K5RbS6 (Amm2) (-1.5% biaxial strain in the (100) plane) was studied in HSE06@PBE, where its calculated band gap equals 2.51 eV.

Nb$_{2}$HfCN$_{2}$ (Imm2) (-1.2% uniaxial strain along [010]) was studied in DFT (PBEsol), where its calculated band gap equals 0.00 eV.

Within MS2, an isolated sheet of PbTiSe$_{2}$Te$_{2}$ (on the lattice of TiSnSe2Te2) is found to have a calculated band gap of 0.00 eV.

Cu$_{2}$NbTi (Pmm2) (at 2 GPa) was studied in DFT (PBE), where its calculated band gap equals 0.00 eV.

Within HSE06@PBE, an isolated sheet of ordered InTa$_{0.5}$Nb$_{0.5}$P$_{2}$Br$_{2}$ is found to have a calculated band gap of 0.77 eV.

ZnCdBeSe$_{3}$ (P3m1) was studied in GW (G₀W₀@PBEsol), where its calculated band gap equals 1.99 eV.

Within PBE0@PBE, Y$_{5}$GaN$_{6}$ (Cm) is found to have a calculated band gap of 2.62 eV.

Within HSE06@PBE, forsterite (Mg2SiO4) (Pnma) (+1.5% uniaxial strain along [100], other dimensions held) is found to have a calculated band gap of 6.65 eV. Experimentally, unstrained Mg2SiO4 (forsterite, Pnma) has a band gap of 8.7 eV (300 K, normal-incidence specular reflectance).

Within HSE06@PBE, ZnTe (P63mc) is found to have a calculated band gap of 2.24 eV. When ZnTe (F-43m) is measured, the band gap is 2.26 eV.

HgPbS$_{2}$ (P3m1) (on the lattice of PbHgSe2) was studied in hybrid DFT (HSE06), where its calculated band gap equals 1.13 eV.

ordered Ge$_{0.3}$Si$_{0.7}$ (R3m) (+2% biaxial strain in the (0001) plane, other dimensions held) was studied in GFN1-xTB (tight binding), where its calculated band gap equals 0.31 eV. As measured, Ge0.3Si0.7 (alloy, amorphous) has an optical gap of 1.5 eV (film, hydrogenated (a-SiGe:H), Tauc plot).

Al$_{4}$Cu$_{2}$NiPt (Pmmm) was studied in DFT-LDA, where its calculated band gap equals 0.00 eV.